Calculated properties

Crystal, Symmetry, System, Theory, Remark, Magnetization M [μB per atom], measured
orthorhombic Ni₄CuPt₃, "Pmm2, No. 25", -, GGA-PBEsol, -, 0.44, -
tetragonal Al₂Cu₄NbTi, "P4/mmm, No. 123", -, vdW-DF-cx, doubtful, 0.08, -
Fe3Ge, Fm-3m, -, SCAN+rVV10, -, 1.71, saturation moment per atom = 1.323 μB (saturation magnetisation)
orthorhombic Ni₆CoMn, "Pmm2, No. 25", -, TPSS, -, 1.08, -
MnFePt2Ni4, Pmm2, -1.6% biaxial strain in the (001) plane, r²SCAN, -, 1.31, -
monoclinic WMnPb₂O₆, "C2/m, No. 12", -, GGA-PBEsol, -, 0.50, -
trigonal RhKCsF₆, "P3m1, No. 156", [0001]–[11̄00] shear strain: +4.5%, r²SCAN, -, 0.11, -
monoclinic In₂CoPd₆, "C2/m, No. 12", in the Pd₆AuIn₂ lattice, r²SCAN, -, 0.24, -
Zr2CrMnCo2, Cmcm, -1.5% biaxial strain in the (100) plane, HSE, doubtful: it relaxed to a cell whose proportions differ from the given one's by over 8%, 1.40, -
trigonal Sn₂FeBa₃O₉, "P3̄m1, No. 164", -0.8% axial strain in the [112̄0] direction, r²SCAN, -, 0.27, -
cubic Cd₃Pu, "Pm3̄m, No. 221", -, GGA-PBEsol, not the ground state, 0.00, -
cubic MnCsBr₃, "Pm3̄m, No. 221", in the CsMnCl₃ lattice, GGA-PBEsol, -, 0.00, -